First-principles data

| Compound | Space group | Case | Method | Remark | Result | expt. |
|---|---|---|---|---|---|---|
| Ti4Ru2NiAl9 | P4mm, #99 | neutral Ru vacancy (site 1 of 2), 32 atoms/cell | optB88-vdW | - | density of electronic states g(E) within roughly 0.4 eV on either side of the Fermi level 0.694 states/eV per atom | - |
| Ni6SiS2 | I4mm, #107 | Al-on-Si substitution, 1 in every 4 substituted | r2SCAN | - | lattice parameter a 3.486 Å; lattice parameter c 17.76 Å; mean dopant–neighbour distance over the 12 closest atoms 2.491 Å; volume change per atom 0.476 % | - |
| boron monoselenide | Fmm2, #42 | freestanding sheet, thickness 1 layer | revTPSS | doubtful | m_e* 0.26 mₑ | - |
| Li2BaGeO4 | I-42m | - | HSE06 | - | E_form -2.25 eV per atom | - |
| Y6Co2Zn | Immm, #71 | Mn-on-Co substitution (9-fold site), 1 in every 8 substituted | HSE06 | doubtful: the cell isn't fully relaxed | energy of substitution -2.81 eV | - |
| Ti4RhCo(110) | P4/mmm, #123 | 8.5 Å thick layer | PBEsol | - | net magnetic moment μ 0.00 Bohr magnetons per atom | - |
| TiMoReS6 | Cm, #8 | freestanding sheet, thickness 1 layer | HSE06+D3(BJ) | doubtful: it includes the strain energy of another functional's geometry | E_form -0.95 eV per atom | - |
| Sn5SiGe6 | P1, #1 | Ga-on-Sn substitution (next to 3 Ge and 1 Sn), 1 in every 10 substituted | r2SCAN | - | lattice parameter a 4.216 Å; unit-cell parameter b 7.362 Å; lattice parameter c 11.28 Å; mean dopant–neighbour distance over the 4 closest atoms 2.502 Å; volume change per atom -2.146 % | - |
| BaSr3Cu2 | C2/m | Zn substituting for Cu (site 2 of 2), 1 in 12 | r2SCAN+D3(BJ) | - | density of electronic states g(E) within roughly 0.4 eV on either side of the Fermi level 0.878 states/eV per atom | - |
| triiron aluminide | - | (10-10)-oriented film, ~9 Å slab cut parallel to {10-10} of the hexagonal parent structure, with Mn occupying the outermost Fe sites | r2SCAN | - | density of electronic states g(E) within roughly 0.2 eV on either side of the Fermi level 0.651 states/eV per atom; electron spin polarization in an energy window around E_F -36.16 %; largest on-site spin moment 3.083 μ_B | - |
| Ti4MnSe8 | I-4m2, #119 | neutral Ti self-interstitial, 26 atoms per supercell, pure elements as reference | MACE-MPA-0 (machine-learned potential) | - | formation energy -1.02 eV | - |
| Sc2Rh6B | Fm-3m | (111) surface, 13.7 Å film | r2SCAN+SOC | doubtful: it includes the strain energy of another functional's geometry | E_surf 2.28 J/m2 | - |
| Mg2Cd2STe3 | Cm | (010) surface, 6.7 Å film | r2SCAN+D4 | - | E_surf 0.45 J/m2 | - |
| YbBi2O4I | P4/mmm, #123 | neutral I antisite on the Bi site, 32 atoms per supercell, pure elements as reference | PBEsol | - | formation energy 2.56 eV | - |
| CaRuO3 | Pnma | (001) surface, 5.3 Å film | HSE06 | doubtful | calculated band gap E_g 0.76 eV | bulk CaRuO3 (Pnma): band gap = 0 eV (a metal, no gap) |
| CoAl2S4 | I4_1/amd, #141 | Hg-on-Al substitution, 1 in every 8 substituted | PET-OMat-S (machine-learned potential) | not the ground state | energy of substitution 3.52 eV | - |